Calculated properties

[optB88-vdW] Pt3In2 (space group #194) (remark: doubtful): N(E) within ~0.4 eV of EF = 0.224 states/eV per atom
[LDA] tetragonal SrCuO2 (remark: doubtful: the cells may be in different spin or electronic states, so their differences needn't come from the stated change): N(E) within ~0.4 eV of EF = 0.274 states/eV per atom
[HSE06] LaNiGa3 (space group #119), (100)-oriented surface, 4.2 Å film: N(E) within ~0.2 eV of EF = 0.468 states/eV per atom
[HSE06] Pt4Zn3Ga (space group #139), (100)-oriented surface, 8.0 Å film: work function = 4.66 eV
[HISS] CoVO4 (space group #63): calculated Eg = 4.08 eV
[PBEsol] AlB2-type ScB2 (space group P6/mmm), Ba substituting for Sc, 1 in 8: ΔE_sub = 7.15 eV
[r2SCAN] Zn5S2SeTe2 (space group Cm), (010) surface, 6.0 Å film: electron affinity (EA) = 3.50 eV
[HSE06] Zr2Ag4Zn3 (space group #69) (remark: doubtful: it includes the strain energy of another functional's geometry): heat of formation = -0.17 eV/atom
[HSE06] BiRhBr6, neutral Bi vacancy in a sheet, 32-atom cell, from the pure elements: formation enthalpy = 5.78 eV
[r2SCAN] SrAu2Ge2 (space group #69): volume = 21.4 A^3/atom; vs measured: SrAu2Ge2 (I4/mmm): volume = 21.05 Å³/atom (diffraction)
[BEEF-vdW] Ir2RhGa4 (space group #139), Ru(Rh), 1 in 4: N(E) within ~0.4 eV of EF = 0.428 states/eV per atom
[optB86b-vdW+U] Nb2TiVS8 (space group #65): N(E) within ~0.4 eV of EF = 0.593 states/eV per atom